Calculated properties

r2SCAN meta-GGA run on ordered Ba0.5Ca0.5Pd2P2 (space group I4/mmm) finished: formation energy per atom = -0.83 eV/atom
DFT-LDA run on NiMnAsBr (space group P3m1), at 4 GPa finished: magnetization M = 0.75 μ_B/atom
GFN1-xTB (tight binding) run on GeSi2 (space group P-3m1), -1% biaxial strain parallel to (0001) finished: mh* (harmonic average over directions) = 0.236 m_0, E_strain = 2.460 meV per atom, mean in-plane stress σ∥ (positive = tensile) = -1.748 GPa
r2SCAN meta-GGA run on cubic perovskite TiBaO3, -0.8% [110] uniaxial strain finished: lowest Γ-point phonon frequency excluding acoustic modes (imaginary reported as negative) = -234.4 1/cm
MACE-MPA-0 (machine-learned potential) run on Mg2CdZnO4 (space group Cm) finished: K0 = 100 GPa
DFT (PBE) run on NbAs (space group I4_1md), +3.6% [001] uniaxial strain (remark: doubtful: the k-mesh, or the interpolation on it, may be too coarse; without LO-TO splitting) finished: highest Γ-point phonon frequency = 261 1/cm; vs experiment: unstrained NbAs (body-centred tetragonal, non-centrosymmetric (C4v), I41md): highest zone-centre phonon = 275 cm⁻¹ (single crystal, 300 K, Raman spectroscopy)
r2SCAN meta-GGA run on Cs6OBr4 (space group R-3c) finished: formation energy per atom = -1.88 eV/atom
MACE-MPA-0 (machine-learned potential) run on ordered Sn0.25Si0.75C (space group P-43m), -3.6% [111] uniaxial strain finished: cell volume per atom = 11.5 Å³/atom
PET-OMat-S (machine-learned potential) run on Co6GeSi (space group P4/mmm) finished: K0 = 167 GPa
DFT (PBE) run on FeLaS3 (space group R3m), at 4.5 GPa finished: magnetization M = 0.00 μ_B/atom
MACE-MPA-0 (machine-learned potential) run on ordered Rb0.5Li0.5Ti2O4 (space group F-43m) (remark: without LO-TO splitting) finished: highest Γ-point phonon frequency = 720 1/cm
DFT (PBEsol) run on LuAl3O6 (space group R3) finished: electron effective mass m* = 0.39 m_0
PET-MAD-S 1.6 (machine-learned potential) run on WTiCs2I6 (space group P-3m1) finished: VRH shear modulus G = 10.84 GPa, Hill Young's modulus EH = 27.20 GPa, elastic modulus C11 = 23.88 GPa, elastic modulus C12 = 10.30 GPa, elastic modulus C13 = 13.26 GPa, elastic modulus C33 = 59.22 GPa
LAK run on cubic BAs (space group F-43m), -2.4% biaxial strain parallel to (001) finished: E_strain = 17.42 meV per atom, mean in-plane stress σ∥ (positive = tensile) = -8.535 GPa
DFT (PBEsol) run on TaTiO4 (space group I4_1md) finished: density of electronic states g(E) within roughly 0.4 eV on either side of the Fermi level = 0.469 states/eV per atom, spin polarisation in the vicinity of the Fermi level = 55.95 %, maximum local spin moment = 0.565 μ_B
DFT (PBE) run on BiSbS3, sheet finished: E_vac − E_CBM = 5.13 eV
RPBE run on InScO3 (space group C2/m) finished: mh* (harmonic average over directions) = 2.774 m_0
DFT (PBE) run on CuAl2 (space group I4/mmm), +2% axial strain along [100] at fixed cross-section finished: density of electronic states g(E) within roughly 0.2 eV on either side of the Fermi level = 0.371 states/eV per atom, longitudinal stress in uniaxial tension (+) or compression (−) = 3.125 GPa
DFT-LDA run on MoTiS4 (space group P-6m2), +0.75% [1-100] uniaxial strain finished: cell volume per atom = 17.3 Å³/atom
DFT (PBEsol) run on NbW2 (space group Fmmm) finished: crystallographic density Dx = 15.74 g cm⁻³, ⟨dNN⟩ = 2.725 angstrom, unit-cell parameter a = 3.183 angstrom, b-axis length = 4.500 angstrom, cell length c = 13.57 angstrom, mean distance between the niobium site and the 8 closest atoms = 2.775 angstrom
DFT (PBEsol) run on ordered Bi2PTe2.5Se0.5 (space group P3m1) finished: unit-cell parameter a = 4.186 angstrom, cell length c = 22.90 angstrom, crystallographic density Dx = 7.715 g cm⁻³, ⟨dNN⟩ = 2.924 angstrom, smallest first-neighbour distance of phosphorus = 2.769 angstrom, maximum distance from P to its first-shell neighbors = 2.884 angstrom
DFT-LDA run on TiWSi2 (space group Pmc2_1) finished: density of electronic states g(E) within roughly 0.2 eV on either side of the Fermi level = 0.703 states/eV per atom
SevenNet-l3i5 (machine-learned potential) run on W3CrB8 (space group P3m1) finished: VRH shear modulus G = 123.9 GPa, Hill Young's modulus EH = 329.5 GPa, elastic modulus C11 = 488.6 GPa, elastic modulus C12 = 235.9 GPa, elastic modulus C13 = 230.7 GPa, elastic modulus C33 = 533.1 GPa
DFT (PBE) run on kyanite (Al2SiO5) (space group P-1) finished: electron effective mass m* = 0.40 m_0